Measurements on FeGeO3 (C2/c) find a = 9.787, b = 9.132, c = 5.195 Å (powder, X-ray diffraction, on the paper's own axes). According to DFT-PBE, FeGeO3 (space group #15) (biaxially strained by -1.5% in the (001) plane) has a lattice constant a of 10.35 Å, a lattice constant b of 8.954 Å, a lattice constant c of 5.280 Å, a density of 4.965 g/cm³, a mean distance to the nearest neighbour of 1.828 Å and a shortest distance from Fe to its first shell of neighbours of 1.965 Å.
According to DFT-r2SCAN, S3W (space group #221) has a density of states within about 0.2 eV of the Fermi level of 0.623 states/eV per atom and a mean Fermi velocity of 5.270 10⁵ m/s.
At the SevenNet-0 (machine-learned potential) level, HgCdSTe (space group R3m) shows an elastic constant C44 of 8.20 GPa.
At the DFT-PBEsol level, C2SiSn (space group #186) (uniaxially strained by -0.75% along [11-20]) shows a mean electron mass of 0.35 m_e.
According to DFT (LDA), F3P3PtTa2 (space group #8) (remark: doubtful: it includes the strain energy of another functional's geometry) has an energy of formation of -1.3 eV/atom.
According to GLLB-SC, LiO6RbTa2 (space group #155) has a mean electron mass of 0.60 m_e.
According to DFT-PBEsol, κ-carbide AlCFe3 has a density of states within about 0.2 eV of the Fermi level of 0.984 states/eV per atom, a spin polarisation near the Fermi level of -53.01 % and a largest spin moment on one atom of 1.055 μB.
At the SevenNet-0 (machine-learned potential) level, Hg2S7SeZn6 (space group #156) (biaxially strained by -1% in the (11-20) plane) shows an energy relative to the unstrained cell of 1.375 meV/atom and a mean in-plane stress, positive in tension of -0.990 GPa.
At the DFT-PBE level, Al2CdO4 (space group #160) (lattice fixed to that of CdGa2O4) shows a computed smallest direct gap of 2.074 eV.
At the DFT-PBE level, BFeNi (space group #69) shows a net moment of 0.7 μB/atom.
At the DFT-PBE level, Ge3In4O14Si (space group #166) (uniaxially strained by -1% along [1-100]) shows a lattice constant a of 6.910 Å, a lattice constant c of 16.85 Å, a density of 6.597 g/cm³, a mean distance to the nearest neighbour of 1.934 Å, a shortest distance from Ge to its first shell of neighbours of 1.899 Å and a longest distance from Ge to its first shell of neighbours of 1.929 Å.
At the DFT (LDA) level, NbO10Ta3 (space group #6) (biaxially strained by +1.6% in the (001) plane) shows a longest distance from Nb to its first shell of neighbours of 2.164 Å and a strain normal to the (001) plane of -1.228 %.
When GeTe (R3m) is measured, the bulk modulus is 36.7 GPa (resonant ultrasound spectroscopy at room temperature). According to DFT-r2SCAN, cubic GeTe (space group Fm-3m) has a bulk modulus of 52 GPa.
According to PET-OMAD-S (machine-learned potential), anatase O2Ti (space group #141) has an energy relative to the Pnma structure of -50.79 meV/atom.
According to GW (G₀W₀@PBE), MoO5Zr (space group #6) has a computed smallest direct gap of 2.396 eV.
According to MACE-MPA-0 (machine-learned potential), AgCaZn2 (space group #225) has a shear modulus (Hill average) of 5.41 GPa, a Young's modulus (Hill average) of 15.57 GPa, an elastic constant C11 of 48.49 GPa, an elastic constant C12 of 40.33 GPa, an elastic constant C44 of 6.53 GPa and a Poisson's ratio (Hill average) of 0.440.